DFT results

Q: What does PET-MAD-S 1.6 (machine-learned potential) give for Cd3AsBi (#67)?
A: The bulk modulus is 37 GPa.

Task: estimate the AM05 result for Cr2Te3 (R-3).
Answer: theoretical band gap 0.00 eV

Q: What does PET-OMat-S (machine-learned potential) give for ThSb2 (#129) (biaxial ε_∥ = +0.75%, (110) plane)?
A: The lowest optical phonon at the zone centre (negative if imaginary) is 45.22 cm⁻¹.

As measured, Mo (Im-3m) has a volume of 15.57 Å³/atom (diffraction).
Q: What does PBE give for body-centered cubic Mo?
A: The volume is 15.9 Å³/atom.

Task: estimate the LDA+U result for TiAlI6 (#146) (in the TiCrI6 lattice).
Answer: largest spin moment on one atom 0.766 μB

Task: estimate the PBE result for Ga2AlPAs2 (#119).
Answer: hole mass (harmonic mean over directions) 0.181 m_e

Task: estimate the PBE result for Co2GaAl (P4/mmm) (+3% uniaxial strain along [110], other dimensions held).
Answer: density of states within about 0.2 eV of the Fermi level 0.584 states/eV per atom, mean Fermi velocity 2.349 10⁵ m/s, energy relative to the unstrained cell 9.958 meV/atom and uniaxial stress, positive in tension 8.609 GPa

Q: What does PBE+U give for K2CoNiO3 (#15)?
A: The volume is 15.2 Å³/atom.